First-principles data

Sn₂HfRuO₆ (P4/mmm); DFT-PBEsol; ρ: 7.946 g/cm3; mean nearest-neighbour distance: 2.142 Å; lattice parameter along the a axis: 3.995 Å; c lattice constant: 8.026 Å; average nearest-neighbor distance at the 6-coordinate Ru site: 1.983 Å
ScSbSTe<sub>2</sub> (R3m, no. 160); PBE+D3(BJ); ρ: 5.531 g/cm3; mean nearest-neighbour distance: 2.793 Å; lattice parameter along the a axis: 4.039 Å; c lattice constant: 28.95 Å; average nearest-neighbor distance at the 6-coordinate Sc site: 2.902 Å
BaCaTi<sub>2</sub>O<sub>6</sub> (Imm2, no. 44); DFT-PBEsol; ρ: 5.004 g/cm3; mean nearest-neighbour distance: 2.020 Å; lattice parameter along the a axis: 5.559 Å; length of lattice vector b: 7.802 Å; c lattice constant: 5.648 Å; average nearest-neighbor distance at the 12-coordinate Ca site: 2.809 Å
HfZrNb<sub>2</sub>O<sub>8</sub> (P422, no. 89); DFT-PBE; ρ: 7.231 g/cm3; mean nearest-neighbour distance: 2.015 Å; lattice parameter along the a axis: 5.134 Å; c lattice constant: 5.084 Å; average nearest-neighbor distance at the 4-coordinate Nb site: 1.976 Å
Sb (Im-3m); DFT-PBE; ρ: 7.455 g/cm3; mean nearest-neighbour distance: 3.278 Å; lattice parameter along the a axis: 3.785 Å; minimum Sb–neighbor distance d<sub>min</sub>: 3.278 Å [experiment: Sb (hexagonal, R-3m): density 6.684 g/cm³ (298 K)]
WAs<sub>2</sub> (tungsten diarsenide) (C2/m, no. 12); DFT-PBE; ρ: 10.65 g/cm3; mean nearest-neighbour distance: 2.569 Å; lattice parameter along the a axis: 9.170 Å; length of lattice vector b: 3.354 Å; c lattice constant: 7.751 Å; lattice angle β of the conventional cell: 119.2 deg [experiment: a = 9.085, b = 3.318, c = 7.69 Å (powder, X-ray diffraction, on the paper's own axes)]
VO<sub>2</sub>F (vanadium dioxyfluoride) (P4/mmm, no. 123); DFT-r2SCAN; ρ: 3.386 g/cm3; mean nearest-neighbour distance: 1.833 Å; lattice parameter along the a axis: 3.604 Å; c lattice constant: 3.849 Å; average nearest-neighbor distance at the 6-coordinate V site: 1.843 Å
PbCdSeTe (R3m, no. 160); DFT-PBEsol; ρ: 7.969 g/cm3; mean nearest-neighbour distance: 2.940 Å; lattice parameter along the a axis: 4.271 Å; c lattice constant: 20.82 Å; average nearest-neighbor distance at the 6-coordinate Pb site: 3.116 Å
TaGe (P6<sub>3</sub>/mmc, no. 194); DFT-PBE; ρ: 12.36 g/cm3; mean nearest-neighbour distance: 2.728 Å; lattice parameter along the a axis: 3.086 Å; c lattice constant: 8.263 Å; average nearest-neighbor distance at the 6-coordinate Ta site: 2.728 Å
Co2GeSi (Pmma); DFT-PBE; ρ: 7.439 g/cm3; mean nearest-neighbour distance: 2.387 Å; lattice parameter along the a axis: 4.467 Å; length of lattice vector b: 4.466 Å; c lattice constant: 4.892 Å; average nearest-neighbor distance at the 6-coordinate Co site: 2.408 Å
CaAl<sub>2</sub>ZrO<sub>6</sub> (R32, no. 155); DFT-r2SCAN; ρ: 4.755 g/cm3; mean nearest-neighbour distance: 1.933 Å; lattice parameter along the a axis: 5.207 Å; c lattice constant: 12.55 Å; average nearest-neighbor distance at the 3-coordinate Zr site: 2.059 Å
YAg3C (Pm-3m); DFT (LDA); ρ: 8.609 g/cm3; mean nearest-neighbour distance: 2.351 Å; lattice parameter along the a axis: 4.342 Å; average nearest-neighbor distance at the 12-coordinate Y site: 3.071 Å
BiFe<sub>2</sub>SbO<sub>6</sub> (Cm, no. 8); DFT-PBE; ρ: 6.199 g/cm3; mean nearest-neighbour distance: 1.963 Å; lattice parameter along the a axis: 5.418 Å; length of lattice vector b: 5.380 Å; c lattice constant: 9.937 Å; lattice angle β of the conventional cell: 95.26 deg
Sc<sub>5</sub>YN<sub>6</sub> (C2/m, no. 12); DFT-r2SCAN; ρ: 4.577 g/cm3; mean nearest-neighbour distance: 2.233 Å; lattice parameter along the a axis: 14.12 Å; length of lattice vector b: 3.239 Å; c lattice constant: 6.484 Å; lattice angle β of the conventional cell: 103.3 deg
CaMnSb2 (I4/mmm), at 8 GPa; DFT-r2SCAN; ρ: 6.194 g/cm3; mean nearest-neighbour distance: 2.872 Å; average nearest-neighbor distance at the 12-coordinate Ca site: 3.269 Å [experiment: CaMnSb2 (SrZnSb2 type, Pnma) at ambient pressure: density 5.43 g/cm³ (single crystal, X-ray density, X-ray diffraction)]
Sb<sub>2</sub>GaAs<sub>3</sub> (I-4m2, no. 119); DFT-PBEsol; ρ: 5.337 g/cm3; mean nearest-neighbour distance: 2.604 Å; lattice parameter along the a axis: 3.984 Å; c lattice constant: 21.09 Å; average nearest-neighbor distance at the 4-coordinate Sb site: 2.769 Å